{"compound": "chalcopyrite MgGeAs2", "system": "pressure: 1 GPa", "method": "HSE06 hybrid DFT", "V/N [Å3/atom]": 24}
{"compound": "fcc Ar", "method": "PET-OMat-S+D3(BJ) (machine-learned potential)", "V/N [Å3/atom]": 39}
{"compound": "fluorite-type SrCl2", "space_group": "Fm-3m", "method": "vdW-DF3-opt1", "V/N [Å3/atom]": 27, "experiment": "volume = 28.23 Å³/atom (diffraction)"}
{"compound": "SnHgCuAgSe4", "space_group": "C2", "method": "DFT (PBEsol)", "V/N [Å3/atom]": 26}
{"compound": "CsCl-type MgAg", "method": "MACE-MPA-0 (machine-learned potential)", "V/N [Å3/atom]": 18, "experiment": "volume = 16.85 Å³/atom (diffraction)"}
{"compound": "Pd3V", "space_group": "P6_3/mmc", "system": "(0001) biaxial strain, ε = -0.75%", "method": "MEAM (force field)", "V/N [Å3/atom]": 14, "experiment": "unstrained Pd3V (I4/mmm): volume = 14.34 Å³/atom (diffraction)"}
{"compound": "VPd2Au", "space_group": "R-3m", "method": "OFR2", "V/N [Å3/atom]": 15}
{"compound": "PoSe3", "space_group": "Im-3m", "method": "MS0", "V/N [Å3/atom]": 25}
{"compound": "Ti3InN", "space_group": "Pm-3m", "system": "-2.4% biaxial strain in the (111) plane", "method": "mBEEF", "V/N [Å3/atom]": 14}
{"compound": "TiHfSi4", "space_group": "F222", "system": "(001) biaxial strain, ε = +2.4%", "method": "MACE-MPA-0 (machine-learned potential)", "V/N [Å3/atom]": 16}
{"compound": "CoPt2Ni9", "space_group": "P4/mmm", "system": "-1.6% uniaxial strain along [100]", "method": "EAM (force field)", "V/N [Å3/atom]": 11}
{"compound": "Na2Ni3O4", "space_group": "Immm", "method": "DFT-LDA", "V/N [Å3/atom]": 10}
{"compound": "scheelite-type LuVO4", "space_group": "I41/a", "system": "+0.8% biaxial strain in the (001) plane", "method": "r2SCAN meta-GGA", "V/N [Å3/atom]": 11, "experiment": "unstrained LuVO4 (I41/amd): volume = 12.80 Å³/atom (298 K, diffraction)"}
{"compound": "Bi2Te3", "space_group": "Fmm2", "method": "r²SCAN+D3(BJ)", "V/N [Å3/atom]": 36, "experiment": "Bi2Te3 (R-3m): volume = 33.95 Å³/atom (diffraction)"}
{"compound": "Pb2Sn2MgS5", "space_group": "R3m", "system": "at 8 GPa", "method": "PET-OMAD-S (machine-learned potential)", "V/N [Å3/atom]": 21}
{"compound": "AlZn2Cu5", "space_group": "I4/mmm", "method": "r2SCAN meta-GGA", "V/N [Å3/atom]": 12}
{"compound": "V2ZnSe4", "space_group": "C2/m", "method": "r2SCAN meta-GGA", "V/N [Å3/atom]": 19}
{"compound": "Ta2RuPt", "space_group": "Cmmm", "system": "+1.6% uniaxial strain along [001]", "method": "DFT (PBEsol)", "V/N [Å3/atom]": 16}
{"compound": "Ru2B3", "space_group": "P6_3/mmc", "method": "PET-MAD-S 1.6 (machine-learned potential)", "V/N [Å3/atom]": 9, "experiment": "volume = 9.36 Å³/atom (diffraction)"}
{"compound": "Pb3Ba", "space_group": "R-3m", "system": "(0001) biaxial strain, ε = -1.6%", "method": "DFT (PBEsol)", "V/N [Å3/atom]": 32}
{"compound": "SnPt6Ta", "space_group": "P4/mmm", "method": "MACE-MPA-0 (machine-learned potential)", "V/N [Å3/atom]": 16}
{"compound": "CoRuTa2", "space_group": "P4/mmm", "system": "pressure: 8 GPa", "method": "DFT (PBEsol)", "V/N [Å3/atom]": 14}
{"compound": "NiPt5Ge3", "space_group": "Amm2", "system": "pressure: 3 GPa", "method": "r2SCAN meta-GGA", "V/N [Å3/atom]": 15}
{"compound": "Al5W2Ti", "space_group": "P4/mmm", "method": "optB88-vdW", "V/N [Å3/atom]": 15}